DFT results

| Crystal | Symmetry | Case | Functional | Calculated band gap E$_g$ [eV] | expt. |
|---|---|---|---|---|---|
| SrScGe | I4/mmm | no spin | DFT (r2SCAN) | 0.0 | - |
| BiSc(BO$_3$)$_2$ | R$\bar{3}$, #148 | - | hybrid DFT (HSE06) | 5.2 | - |
| NaYMnWO$_6$ | P2$_1$, #4 | - | hybrid DFT (HSE06) | 3.3 | - |
| BaY$_2$ZnO$_5$ | Pnma, #62 | - | hybrid DFT (HSE06) | 4.7 | - |
| wurtzite magnesium telluride | - | - | hybrid DFT (HSE06) | 3.4 | band gap 3.49 eV (β, wurtzite, direct) |
| Fe$_2$Zn$_3$ | I4/mmm, #139 | - | DFT (r2SCAN) | 0.0 | - |
| Ag$_2$HgSnSe$_2$S$_2$ | Pc, #7 | - | r²SCAN+rVV10 | 0.2 | - |
| Ruddlesden-Popper distrontium titanate | I4/mmm, #139 | - | DD-r²SCANH with spin-orbit coupling | 4.3 | band gap 3.52 eV (powder, 295 K, diffuse reflectance) |
| Co$_2$C (dicobalt carbide) | Pnnm, #58 | - | DFT (r2SCAN) | 0.0 | - |
| Sc2GeTe4 | C2/m | - | hybrid DFT (HSE06) | 0.8 | - |
| RbCO$_2$F | P2$_1$/c, #14 | - | hybrid DFT (HSE06) | 7.2 | - |
| Li$_2$MgSiSe$_4$ | I$\bar{4}$, #82 | - | TASK | 4.3 | - |
| rhombohedral yttrium oxide fluoride | - | - | GW (G0W0 from r²SCAN) | 7.6 | band gap 7.2 eV (powder) |
| Co$_2$P$_5$O$_{16}$ | P2/c, #13 | - | r²SCAN+U | 0.3 | - |
| PbSb2O6-type manganese(II) antimonate | - | - | hybrid DFT (HSE06) | 3.2 | MnSb2O6 (P321): band gap 1.78 eV (nanostructure, photoacoustic spectroscopy) |
| Ba$_2$H$_3$I | P$\bar{3}$m1, #164 | - | DFT (r2SCAN) | 2.8 | - |
| RbAlP | C2/m, #12 | - | DFT (r2SCAN) | 0.9 | - |
| NpCoPt | Imma, #74 | - | DFT (r2SCAN) | 0.0 | - |
| SrAg$_2$SiS$_4$ | I222, #23 | - | hybrid DFT (HSE06) | 1.7 | SrAg2SiS4 (tetragonal Ag2BaGeS4 type, I-42m): band gap 2.08 eV (powder, diffuse reflectance) |
| NaLiV2O6 | C2/c | - | hybrid DFT (HSE06) | 4.7 | - |
| SrMg2Ga2N4 | Cm | - | hybrid DFT (HSE06) | 3.0 | - |
| Ag$_2$InGaTe$_4$ | I$\bar{4}$, #82 | - | an optimally tuned hybrid with spin-orbit coupling | 1.1 | AgGa0.5In0.5Te2 (alloy, I-42d): band gap 1.16 eV (film, 295 K, optical absorption edge) |
| LiCdCl3 | P21/m | - | hybrid DFT (HSE06) | 5.2 | - |
| half-Heusler LiMgP | F$\bar{4}$3m, #216 | - | hybrid DFT (HSE06) | 2.1 | band gap 2.3 eV (cubic MgAgAs type (C1b, half-Heusler), powder, 300 K, UV-Vis diffuse reflectance) |